Computed values

According to r2SCAN+D3(BJ), orthorhombic B<sub>2</sub>NSb (Amm2) (remark: doubtful: it includes the strain energy of another functional's geometry) has a formation energy of 0.58 eV/atom.
At the revTPSS level, tetragonal HfSiO<sub>4</sub> (I4<sub>1</sub>md) (remark: doubtful: it includes the strain energy of another functional's geometry) shows a formation energy of -2.97 eV/atom. Experimentally, HfSiO4 (I41/amd) has a formation enthalpy of -2050 kJ/mol, or -3.542 eV/atom (powder, 298 K, drop solution calorimetry).
According to MACE-MPA-0 (machine-learned potential), trigonal AlRhTi (P3m1) has a formation energy of -0.49 eV/atom.
At the r2SCAN+D3(BJ) level, tetragonal BiOI (P4/nmm) (remark: doubtful: it includes the strain energy of another functional's geometry) shows a formation energy of -1.20 eV/atom.
At the MACE-MPA-0 (machine-learned potential) level, monoclinic Al<sub>5</sub>NiCo (Cm) shows a formation energy of -0.23 eV/atom.
At the PET-MAD-S 1.6 (machine-learned potential) level, orthorhombic Bi<sub>2</sub>CuAg<sub>5</sub> (Pmm2) shows a formation energy of 0.13 eV/atom.
According to DFT (PBE), rhombohedral PbHfZn<sub>2</sub>O<sub>6</sub> (R3) has a formation energy of -1.79 eV/atom.
According to PET-OMAD-S (machine-learned potential), trigonal Ti<sub>3</sub>CN<sub>2</sub> (P-3m1) has a formation energy of -1.66 eV/atom.
At the DFT (LDA) level, SbGaAs2 (Cm) shows a formation energy of -0.05 eV/atom.
According to PBE+D3, orthorhombic CdSr<sub>2</sub>P<sub>2</sub> (Ibam) has a formation energy of -0.88 eV/atom.
At the DFT (r2SCAN) level, MnFePb4 (I422) (remark: doubtful: it includes the strain energy of another functional's geometry) shows a formation energy of 0.19 eV/atom.
At the r2SCAN+rVV10 level, monoclinic BiSbTe<sub>3</sub> (Cm) (remark: doubtful: it includes the strain energy of another functional's geometry) shows a formation energy of -0.13 eV/atom.
According to PET-MAD-S 1.6 (machine-learned potential), cubic NbN (Fm-3m) has a formation energy of -1.13 eV/atom. In experiments on NbN (phase not stated), the formation enthalpy is -237.7 kJ/mol (298 K).
According to PET-MAD-S 1.6 (machine-learned potential), orthorhombic Zn<sub>3</sub>K<sub>2</sub>P<sub>2</sub>Br<sub>2</sub> (Ima2) has a formation energy of -0.90 eV/atom.
At the MACE-MPA-0 (machine-learned potential) level, tetragonal ordered AlTa<sub>0.5</sub>Nb<sub>0.5</sub>O<sub>4</sub> (I-4) shows a formation energy of -2.95 eV/atom.
At the SevenNet-l3i5 (machine-learned potential) level, trigonal AlGa<sub>3</sub>NSb<sub>3</sub> (P3m1) shows a formation energy of 0.08 eV/atom.
At the DFT (PBE) level, cubic Pd<sub>5</sub>Sc (F-43m) shows a formation energy of -0.41 eV/atom.
At the PET-MAD-S 1.6 (machine-learned potential) level, trigonal TaTiZrN<sub>3</sub> (P-3m1) (P-3m1 ordering, 33% unlike pairs) shows a formation energy of -1.64 eV/atom.
According to SevenNet-l3i5 (machine-learned potential), rhombohedral VHf<sub>4</sub>C<sub>5</sub> (R-3m) has a formation energy of -0.85 eV/atom.
According to DFT (PBEsol), orthorhombic HfP<sub>2</sub>S<sub>6</sub> (Fdd2) has a formation energy of -0.70 eV/atom.
According to DFT (LDA), monoclinic ordered Cd<sub>0.625</sub>Hg<sub>0.375</sub>Te (Pm) (Pm ordering, 50% unlike pairs) has a formation energy of -0.27 eV/atom.
According to WC, cubic AgNaO (F-43m) has a formation energy of -0.57 eV/atom.
According to DFT (r2SCAN), rhombohedral CrTiC<sub>2</sub> (R-3m) (remark: doubtful: it includes the strain energy of another functional's geometry) has a formation energy of -0.41 eV/atom.
According to PET-MAD-S 1.6 (machine-learned potential), orthorhombic SbNbSe<sub>4</sub> (Cmmm) has a formation energy of -0.38 eV/atom.
According to DFT (PBE), trigonal InAlAsBi (P3m1) has a formation energy of -0.05 eV/atom.
At the PET-MAD-S 1.6 (machine-learned potential) level, cubic BiAuHg<sub>2</sub> (F-43m) shows a formation energy of 0.21 eV/atom.
According to RPBE, cubic SnMn<sub>3</sub>C (Pm-3m) (remark: doubtful: it includes the strain energy of another functional's geometry) has a formation energy of 0.04 eV/atom.
At the rev-vdW-DF2 level, monoclinic GeTe<sub>3</sub>O (Cm) shows a formation energy of -0.23 eV/atom.
According to rSCAN, monoclinic GaScO<sub>3</sub> (C2/m) (remark: doubtful: it includes the strain energy of another functional's geometry) has a formation energy of -2.93 eV/atom.
According to MACE-MPA-0 (machine-learned potential), monoclinic CdZn<sub>4</sub>MgO<sub>6</sub> (C2) has a formation energy of -1.69 eV/atom.
At the PET-OMAD-S (machine-learned potential) level, orthorhombic AgPAsI (Pmm2) (remark: doubtful: it relaxed to a cell whose proportions differ from the given one's by over 8%) shows a formation energy of 0.26 eV/atom.
At the MACE-MPA-0 (machine-learned potential) level, monoclinic MoTiGe<sub>4</sub> (P2/c) shows a formation energy of -0.28 eV/atom.